MACE-MPA-0 (machine-learned potential) predicts that tetragonal lanthanum lutetium silver oxide LaLu3Ag4O4 (space group I4mm, tetragonal) has a highest zone-centre vibration of the computed cell of 556.3 cm⁻¹.

WC gives TlHBr (space group Immm) a mean electron mass of 0.58 m_e.

DFT (PBEsol) gives LiSnH (space group P21/m) a volume of 16 Å³/atom.

DFT (r2SCAN) predicts that CaAu2GeS2Se2 (space group C2) has a lowest optical phonon at the zone centre (negative if imaginary) of 31.22 cm⁻¹, a mean electronic relative permittivity of 6.189 and a long-wavelength refractive index (mean over directions) of 2.488.

r2SCAN+rVV10 predicts that alpha-SnSe has an energy of formation of -0.5 eV/atom. Experimentally, it has a formation enthalpy of -91 kJ/mol.

PET-OMat-S (machine-learned potential) gives Ga4AsSb3 (space group Pmm2) (on the lattice of In4AsSb3) a lowest optical phonon at the zone centre (negative if imaginary) of 54.16 cm⁻¹.

mBJ gives monoclinic yttrium selenide Y2Se3 (space group C2/m, monoclinic) (remark: doubtful) a mean electron mass of 0.47 m_e.

DFT (r2SCAN) gives orthorhombic InAlPSb (space group Pmm2, orthorhombic) a lowest optical phonon at the zone centre (negative if imaginary) of 69.63 cm⁻¹, a mean lattice thermal conductivity at 300 K of 22.91 W/(m K) and a mean lattice thermal conductivity at 300 K with a single isotope of each element of 23.14 W/(m K).

SCAN+rVV10 gives cubic thallium vanadium fluoride Tl2VF6 (space group Fm-3m, cubic) ([111] axis strained uniaxially by +1.6%) a net moment of 0.1 μB/atom.

DFT (r2SCAN) predicts that rhombohedral barium silver silicide Ba2AgSi (space group R3m, rhombohedral) has a density of states within about 0.2 eV of the Fermi level of 0.552 states/eV per atom, a mean Fermi velocity of 3.138 10⁵ m/s, a Drude plasma energy (mean over directions) of 1.900 eV, a Drude plasma energy (in the basal plane) of 2.236 eV, a Drude plasma energy (along c) of 0.908 eV and a resistivity times mean free path, ρλ (mean over directions) of 45.56 10⁻¹⁶ Ω m².

SevenNet-0 (machine-learned potential) gives pyrite-type MgO2 (biaxial ε∥ = -4.5%, (001) plane) (remark: without LO-TO splitting) a top optical phonon of 730 cm-1.

Stillinger-Weber (force field) predicts that Hg3ZnSe4 (space group R3m) (+1% biaxial strain in the (11-20) plane) has a volume of 27 Å³/atom.

hybrid DFT (HSE06) predicts that tetragonal B2NP (space group P-4m2, tetragonal) (biaxial ε∥ = -1%, (001) plane) has a calculated band gap of 1.5 eV.

rVV10 predicts that trigonal PbClI (space group P3m1, trigonal) (remark: without LO-TO splitting) has a top optical phonon of 149 cm-1.

DFT (r2SCAN) gives tetragonal AlPS4 (space group I-4, tetragonal) (biaxial ε∥ = -2%, (001) plane) an energy relative to the unstrained cell of 1.484 meV/atom and a mean in-plane stress, positive in tension of -0.476 GPa.

hybrid DFT (HSE06) gives La3LuO6 (space group P3m1) (+2.4% uniaxial strain along [0001]) a calculated smallest direct gap of 5.492 eV.

HSE12s gives rhombohedral Mg2SiGeSe6 (space group R3, rhombohedral) a calculated smallest direct gap of 1.311 eV and a hole mass (harmonic mean over directions) of 0.478 m_e.

rSCAN predicts that orthorhombic Ca2SnSe2S (space group Imm2, orthorhombic) (biaxial ε∥ = +2.25%, (001) plane) has a calculated band gap of 1.5 eV.

DFT (r2SCAN) predicts that hexagonal titanium rhodium silicide TiRhSi (space group P6_3/mmc, hexagonal) has a resistivity times mean free path, ρλ (along c) of 4.105 10⁻¹⁶ Ω m².

hybrid DFT (HSE06) gives monoclinic calcium magnesium selenide CaMg5Se6 (space group C2/m, monoclinic) (biaxial ε∥ = -0.5%, (100) plane) a calculated smallest direct gap of 3.412 eV.

r2SCAN+rVV10 gives rhombohedral scandium nitride Sc3N (space group R-3c, rhombohedral) a calculated band gap of 0.0 eV.

M06-SX predicts that Ga5AlP4As2 (space group P3m1) (+2% uniaxial strain along [11-20], other dimensions held) has a calculated band gap of 1.2 eV.

DFT (PBEsol) gives face-centered cubic Ir ([111] axis strained uniaxially by -1.5%) a density of states within about 0.2 eV of the Fermi level of 0.902 states/eV per atom, a mean Fermi velocity of 7.956 10⁵ m/s, a Drude plasma energy (mean over directions) of 10.77 eV, a Drude plasma energy (in the basal plane) of 10.79 eV, a Drude plasma energy (along c) of 10.73 eV and a resistivity times mean free path, ρλ (mean over directions) of 3.692 10⁻¹⁶ Ω m². In experiments on Ir (Fm-3m), the product of resistivity and mean free path is 3.8 10⁻¹⁶ Ω m² (film, 295 K, by Fuchs' model, Fuchs-Sondheimer fit of resistivity against thickness).

DFT (PBEsol) gives trigonal radium strontium selenide RaSr2Se3 (space group P-3m1, trigonal) (+2% (11-20) biaxial strain, out-of-plane dimension fixed) an energy relative to the unstrained cell of 7.759 meV/atom and a mean in-plane stress, positive in tension of 1.828 GPa.

r2SCAN+D3(BJ) predicts that rhombohedral SiNH6F (space group R3m, rhombohedral) has a volume of 10 Å³/atom.

DFT (r2SCAN) predicts that cubic Cs2NaAlF6 (space group Fm-3m) (+1% biaxial strain in the (001) plane) has a volume of 16 Å³/atom. Experiment gives unstrained Cs2NaAlF6 (R-3m) a volume of 16.42 Å³/atom (diffraction).

MACE-MPA-0 (machine-learned potential) predicts that orthorhombic CaMgAgAuZn (space group C222_1, orthorhombic) has a transverse speed of sound in a polycrystal of 1.230 km/s and an elastic Debye temperature of 148.6 K.

HSEsol predicts that Hf2N (space group P-3m1) has a calculated band gap of 0.0 eV.

DFT (r2SCAN) predicts that TiRu2RhAl2 (space group P4mm) has a resistivity times mean free path, ρλ (along c) of 13.45 10⁻¹⁶ Ω m².

HSEsol predicts that orthorhombic WP (+2% [100] uniaxial strain, lateral dimensions fixed) has a density of states within about 0.2 eV of the Fermi level of 0.297 states/eV per atom.

DFT (r2SCAN) gives MgCd2BiClI2 (space group Pm) an energy of formation of -0.8 eV/atom.

v2-sregTM gives orthorhombic copper titanium tin oxide Cu2TiSnO6 (space group Pmm2, orthorhombic) (remark: not the ground state) a net moment of 0.2 μB/atom.